PET-MAD-S 1.6 (machine-learned potential) run on Ta4Ir [I4/m] finished: K0 = 168 GPa
DFT-r2SCAN run on rock-salt titanium(IV) carbide [Fm-3m] finished: K0 = 262 GPa; vs experiment: bulk modulus 242 GPa (NaCl structure, from elastic constants)
rVV10 run on PtSTe [Cm] finished: K0 = 44 GPa
SevenNet-0 (machine-learned potential) run on Y3Bi2S [P-3m1] finished: K0 = 63 GPa
PET-OMAD-S (machine-learned potential) run on La3Pt4Cd4 [Immm] finished: K0 = 89 GPa
EAM (force field) run on FeCo4Pd3Pt3Cu [Pm] finished: K0 = 209 GPa
rVV10 run on WMo2S3Te3 [Cm] finished: K0 = 51 GPa
DFT-PBEsol run on Ga3AlP2Sb2 [R3m] finished: K0 = 63 GPa
PET-OMat-S (machine-learned potential) run on Ag3Ga2AlSe6 [I-4] finished: K0 = 51 GPa
MACE-MPA-0 (machine-learned potential) run on Fe5AlSi4 [P4/mmm] finished: K0 = 293 GPa
MACE-MPA-0 (machine-learned potential) run on SrMgAg5 [I-4m2] finished: K0 = 52 GPa
PET-MAD-S 1.6 (machine-learned potential) run on Y5AgS4 [C2/m] finished: K0 = 81 GPa
DFT-HSE06 run on Ti2TaP [Cmcm] finished: K0 = 191 GPa
SevenNet-0 (machine-learned potential) run on InNbO4 [P2/c] finished: K0 = 153 GPa; vs experiment: bulk modulus 179 GPa (powder, synchrotron X-ray diffraction under pressure)
DFT-PBEsol run on MgPb3S4 [R-3m] finished: K0 = 64 GPa
PET-OMAD-S (machine-learned potential) run on TaW4Mo [P-3m1] finished: K0 = 270 GPa
MACE-MPA-0 (machine-learned potential) run on Mn8In [I4/mmm] finished: K0 = 144 GPa
PET-OMat-S (machine-learned potential) run on Hf2Zr4CoIn2 [Amm2] finished: K0 = 97 GPa
DFT-r2SCAN run on K2HgSnTe4 [I-42m] finished: K0 = 18 GPa
HSEsol run on Na3Ag2AuC6 [C2/m] finished: K0 = 44 GPa
MACE-MPA-0 (machine-learned potential) run on Cd2Hg2ZnSe2S3 [Cm] finished: K0 = 47 GPa
DFT-PBEsol run on ordered Sc0.4In0.6N [R3m] finished: K0 = 141 GPa
PET-OMAD-S (machine-learned potential) run on Zr8Au4Zn3Hg [Immm] finished: K0 = 116 GPa
PET-OMAD-S (machine-learned potential) run on Ga3BP4 [Pmm2] finished: K0 = 93 GPa